Simulation summary

compound; space group; functional; remark; V/N [Å³/atom]; lab value
La2Ni4AgSb3; P-4m2; MACE-MPA-0 (machine-learned potential); -; 20.0; -
Ru2Co4NiPtAl8; I4/mmm; DFT-LDA; -; 11.9; -
Zr4PtGa; I422; PET-OMat-S (machine-learned potential); -; 20.5; -
In2AlAs3; Cmc21; r2SCAN meta-GGA; -; 26.4; -
NaLiTaNbTe4; C2/m; GGA-PBEsol; -; 23.3; -
Ba5AuAg4; P4/mmm; GGA-PBEsol; -; 31.6; -
Pt9LiAg2; P-3m1; r2SCAN meta-GGA; -; 15.2; -
MoWIr2Rh6Ni6; I-42m; GGA-PBEsol; -; 12.7; -
Rh4PdAl5; P4/mmm; r2SCAN meta-GGA; -; 13.4; -
LaCuAl3; Fmm2; SG4; -; 19.2; -
Pt2SeSO8; Amm2; SevenNet-0 (machine-learned potential); doubtful: it relaxed to a cell whose proportions differ from the given one's by over 8%; 13.4; -
Pd6Cu6In2Sn; C2/m; PET-MAD-S 1.6 (machine-learned potential); -; 14.7; -
PdV2S2Se4; C2/m; r²SCAN+rVV10; -; 19.3; -
ordered ZnP0.5As1.5; Cmc21; r2SCAN meta-GGA; -; 21.5; -
Co3GaAl2In; C2/m; PET-OMat-S (machine-learned potential); -; 14.2; -
Ag5Cu3; Pmm2; r2SCAN meta-GGA; -; 15.2; -
V4Pd4Ag3Au; C2; GGA-PBEsol; doubtful; 14.6; -
Ni3Cu; Imm2; GGA-PBEsol; -; 10.6; -
Cs2Ni3S4; Fmmm; GGA-PBEsol; -; 23.5; -
LaCoPoO6; P312; r2SCAN meta-GGA; -; 13.6; -
Li6AsBi; Amm2; vdW-DF; -; 19.5; -
Cs2NiCl5; I4mm; r²SCAN+rVV10; -; 31.5; -
BaSr2InGaSn2; Imm2; r2SCAN meta-GGA; -; 34.1; -
MnFeSnF6; C2; r2SCAN meta-GGA; -; 14.9; -
Ag2ZnSiS4; Pmn21; HSE06 hybrid DFT; -; 21.1; -
FrCrSe2; R3m; r2SCAN meta-GGA; -; 27.3; -
Nb2Ni; I4/mcm; r2SCAN meta-GGA; -; 15.6; -
CoAu5In2; Pm; PET-OMat-S (machine-learned potential); -; 18.0; -
GdFeC2; Amm2; r2SCAN meta-GGA; doubtful; 12.6; -
Ca2SiO4; C2/c; rigid-ion Morse (force field); doubtful: it relaxed to a cell whose proportions differ from the given one's by over 8%; 13.3; Ca2SiO4 (P21/c): volume = 12.32 Å³/atom (diffraction)
Zr4Se2Te3S3; Cm; r²SCAN+D3(BJ); -; 27.3; -
Zn3Ga5; R-3m; HISS; -; 17.0; -